Simulation summary

HSE06 run on ordered Cd0.75Zn0.25O [C2/m] finished: calculated bandgap energy = 1.02 eV [observed: Cd0.75Zn0.25O (alloy, Fm-3m): optical gap 2.8 eV]
PBEsol run on Bi2Al4O9 [Pbam], +2% biaxial strain in the (001) plane finished: cell parameter a = 7.846 Å, length of lattice vector b = 8.314 Å, lattice constant c = 5.656 Å, calculated density = 6.030 g/cm³, mean nearest-neighbour distance = 1.864 Å, shortest Al nearest-neighbour distance = 1.755 Å [observed: Bi2Al4O9 (Pbam): a = 7.722, b = 8.112, c = 5.703 Å (diffraction, on the paper's own axes); unstrained Bi2Al4O9 (Pbam): density 6.12 g/cm³]
r2SCAN+rVV10 run on zinc-blende boron nitride finished: calculated density = 3.502 g/cm³, mean nearest-neighbour distance = 1.563 Å, cell parameter a = 3.611 Å, smallest separation between any boron atom and another atom = 1.563 Å [observed: density 3.49 g/cm³ (cubic (c-BN)), a = 3.616 Å (cubic, 300 K)]
PET-MAD-S 1.6 (machine-learned potential) run on W2MoO9 [Cmmm], -0.8% uniaxial strain along [001] finished: atomic volume = 14.8 Å^3/atom
revPBE run on ordered Zr0.75Hf0.25O2 [Pmm2] (remark: doubtful: it includes the strain energy of another functional's geometry) finished: heat of formation = -3.30 eV atom⁻¹
HSE06 run on GeSb2Se4, sheet (remark: doubtful: the step to a band edge, which was taken from another method's bands, may not hold here) finished: ionisation energy = 5.75 eV
GFN1-xTB (tight binding) run on Si8C3Ge5 [Cm] finished: electronic DOS in a window of about ±0.4 eV centered on the Fermi energy = 0.188 states/eV per atom
LDA (VWN) run on Cu6GaSn [Pmm2] finished: calculated bandgap energy = 0.00 eV
PBE0@PBE run on γ-phosphorus(V) nitride, +2.4% biaxial (001) strain at constant perpendicular cell length finished: calculated bandgap energy = 4.77 eV [observed: P3N5 (amorphous): optical gap 5.1 eV (film, approximate value)]
PET-OMat-S (machine-learned potential) run on LaYH6O6 [P-6], biaxially strained by +1.2% in the (0001) plane finished: atomic volume = 9.8 Å^3/atom
revPBE run on FeSb3 [Im-3] finished: calculated bandgap energy = 0.00 eV [observed: FeSb3 (skutterudite, Im-3): band gap 0.02 eV (approximate, from transport; annealed multilayer film, electrical transport)]
PBE+U run on RbPdNiF5 [Imma] finished: cell parameter a = 6.331 Å, length of lattice vector b = 7.502 Å, lattice constant c = 10.69 Å
PET-OMat-S (machine-learned potential) run on LiPd2FeO4 [C2/m], biaxially strained by +3% in the (010) plane finished: strain energy E_s = 17.09 meV per atom, mean in-plane normal stress in the tension-positive convention = 7.713 GPa
MACE-MPA-0 (machine-learned potential) run on ZrSi5N8 [R-3m] finished: elastic stiffness coefficient c44 = 171.8 GPa, Poisson's ratio from the Hill-averaged bulk and shear moduli = 0.210, polycrystalline P-wave velocity = 10.65 km/s, polycrystalline transverse sound velocity = 6.451 km/s, Debye characteristic temperature from elastic data = 1005 K
GLLB-SC run on Cs2PNO6 [Pm], biaxially strained by +2% in the (100) plane finished: calculated bandgap energy = 6.06 eV
vdW-DF-cx run on ScAuH2F2 [R3m] finished: atomic volume = 13.0 Å^3/atom
SevenNet-l3i5 (machine-learned potential) run on LiCu3Al4O8 [C2], -1.5% biaxial (010) strain at constant perpendicular cell length finished: strain energy E_s = 4.621 meV per atom, mean in-plane normal stress in the tension-positive convention = -4.333 GPa
LDA run on Cs2LiVS4 [Fddd], ε = +2.4% along [010], all other strain components zero finished: average electron effective mass = 1.36 m_0
PBE run on wurtzite LiF [P63mc] finished: energy relative to the rock-salt phase = -5.38 meV per atom
MS2 run on MnFe2CoB2 [Cm] finished: electronic DOS in a window of about ±0.2 eV centered on the Fermi energy = 0.556 states/eV per atom, spin polarization P close to the Fermi level = -15.53 %, maximum local spin moment = 1.942 Bohr magnetons
LAK run on ordered InP0.25As0.75 [R3m] (remark: doubtful: it includes the strain energy of another functional's geometry) finished: heat of formation = -0.43 eV atom⁻¹
PET-OMat-S (machine-learned potential) run on SnGeSe2 [R-3m], +3% biaxial strain in the (11-20) plane, other dimensions held finished: strain energy E_s = 15.98 meV per atom, mean in-plane normal stress in the tension-positive convention = 3.165 GPa
PBE run on hafnium germanate [Cmmm], sheared by +1.8% between the [001] and [100] axes finished: calculated smallest direct gap = 1.206 eV
RPBE run on WSb [P6_3/mmc] (remark: doubtful) finished: electronic DOS in a window of about ±0.2 eV centered on the Fermi energy = 0.507 states/eV per atom, mean Fermi speed = 3.580 10⁵ m/s